Ho2O3 (holmium(III) oxide) (R-3c, #167) by DFT-r2SCAN → volume 14 Å³ per atom [expt.: Ho2O3 (Ia-3): volume = 14.80 Å³/atom (diffraction)]
Li2EuPb (Fm-3m, #225) by r2SCAN+rVV10 → volume 22 Å³ per atom
TlCdZrF7 (Cmcm) by DFT-r2SCAN → volume 16 Å³ per atom
BaGd2PtO5 (P4/mbm) by DFT-r2SCAN → volume 14 Å³ per atom [expt.: volume = 14.40 Å³/atom (diffraction)]
LiSrTeF (P4/nmm) by DFT-r2SCAN → volume 22 Å³ per atom
HfGe (Fm-3m, #225) by r2SCAN+rVV10 → volume 20 Å³ per atom
La2MgZn (Fm-3m) by DFT-r2SCAN → volume 29 Å³ per atom
KSmP2S6 (P2_1, #4) by DFT-PBE → volume 25 Å³ per atom
NaCoCrF6 (R3) by r2SCAN+U → volume 13 Å³ per atom
Nb2Mo2O11 (C2/m) by DFT-r2SCAN → volume 13 Å³ per atom
Ti3Ta2N6 (I-4m2) by DFT-PBEsol → volume 10 Å³ per atom
TmPtBi (F-43m, #216) by DFT-r2SCAN → volume 24 Å³ per atom